Simulation summary

orthorhombic tin oxide (SnO<sub>2</sub>) (No. 20) was studied in PET-OMat-S (machine-learned potential), where its V/N equals 23 Å^3/atom. In the lab, SnO2 (P42/mnm) shows a volume of 11.92 Å³/atom (diffraction).
cubic potassium chloride (KCl) (No. 225) (on the lattice of RbCl) was studied in HSEsol, where its calculated energy gap equals 5.8 eV. When unstrained KCl (NaCl type, Fm-3m) is measured, the band gap is 8.5 eV.
monoclinic aluminum scandium oxide (AlScO<sub>3</sub>) (No. 12) was studied in RPBE, where its hole effective mass (harmonic mean over directions) equals 2.362 m_0.
Cu2O (R-3m) was studied in DFT-PBEsol, where its calculated density equals 3.915 g/cm3, its average nearest-neighbor distance equals 1.837 Å, its a-axis length equals 6.317 Å, its c-axis lattice parameter equals 10.54 Å and its mean distance between the oxygen site and the 4 closest atoms equals 1.841 Å. Experimentally, Cu2O (cuprite, Pn-3m) has a density of 6.14 g/cm³ (298 K, specific gravity).